Formula & Space group & Case & measured & Functional & Remark & Result \\
\hline
Zr3C2 & R3m & - & - & PET-OMAD-S (machine-learned potential) & - & E$_{form}$ -0.77 eV atom⁻¹ \\
cadmium mercury zinc sulfide (CdHgZn$_{2}$S$_{4}$) & R3m, rhombohedral & - & - & HSE06 & - & lattice parameter a 3.994 Å; c-axis length 39.53 Å; mass per unit volume 5.217 g/cm3; mean NN distance 2.415 Å; shortest Hg nearest-neighbour distance 2.521 Å; first-shell Hg bond distance (max.) 2.525 Å \\
GaAlN2 & Cm & +2.25% uniaxial strain along [100], other dimensions held & Al0.5Ga0.5N (alloy, P63mc): electronic permittivity 4.4 (film, in the basal plane, infrared ellipsometry) & PBEsol & - & lowest zone-centre optic mode frequency (negative when imaginary) 151.7 cm^-1; mean clamped-ion dielectric constant 5.256; isotropically averaged refractive index n(λ → ∞) 2.293 \\
intermetallic TiNbMoCu & F-43m, cubic & (001)-plane biaxial strain: +0.5% & - & PET-MAD-S 1.6 (machine-learned potential) & without LO-TO splitting & maximum zone-center phonon frequency (no LO-TO splitting) 237 cm^-1 \\
Ba3SiO5 & P-43m & - & - & PBEsol & - & polycrystalline Poisson's ratio ν (Hill average) 0.334; polycrystalline longitudinal sound velocity 4.805 km/s; transverse elastic wave velocity in the polycrystal 2.398 km/s; Debye temperature derived from elastic moduli 305.9 K \\
strontium calcium oxide (SrCaO$_{2}$) & R-3m, rhombohedral & - & - & PBEsol & - & E$_{form}$ -2.92 eV atom⁻¹ \\
intermetallic VPdGa$_{2}$ & P4/mmm, tetragonal & in the VNiGa$_{2}$ lattice & - & PBEsol & - & ρλ perpendicular to the c-axis 12.85 10⁻¹⁶ Ω m²; c-axis resistivity–mean free path product 8.843 10⁻¹⁶ Ω m² \\
intermetallic Ru$_{3}$CuAl$_{4}$ & P4/mmm, tetragonal & - & - & LDA (VWN) & - & mean density of states in a window of roughly ±0.2 eV centred on E$_{F}$ 0.355 states/eV per atom \\